Task: estimate the PET-OMat-S (machine-learned potential) result for the zirconium nickel platinum germanide Zr2NiPtGe2 (P-4m2, no. 115) (superlattice with a 4 + 4 repeat).
Answer: average volume per atom 18 Å³ per atom

Task: estimate the WC result for wurtzite gallium(III) nitride (P6_3mc, no. 186).
Answer: average volume per atom 11 Å³ per atom
When it is measured, the volume is 11.52 Å³/atom (diffraction).

Q: What does GFN1-xTB (tight binding) give for WMoSe4 (P-6m2)?
A: The average volume per atom is 19 Å³ per atom.

Q: What does PET-OMat-S (machine-learned potential) give for ordered RbLiSe0.5S0.5 (P2_1/m, no. 11) (superlattice with a 2 + 2 repeat)?
A: The average volume per atom is 26 Å³ per atom.

Task: estimate the PBEsol result for CoNiGeSi (Pmm2, no. 25).
Answer: average volume per atom 12 Å³ per atom

Q: What does AM05 give for AgCuPdSn intermetallic (Pmn2_1, no. 31)?
A: The average volume per atom is 16 Å³ per atom.

Q: What does PBE+D3 give for Zn4TeSSe2 (P3m1) (1 + 1 superlattice)?
A: The average volume per atom is 23 Å³ per atom.

Task: estimate the MACE-MPA-0 (machine-learned potential) result for ThPS (P4/nmm, no. 129).
Answer: average volume per atom 21 Å³ per atom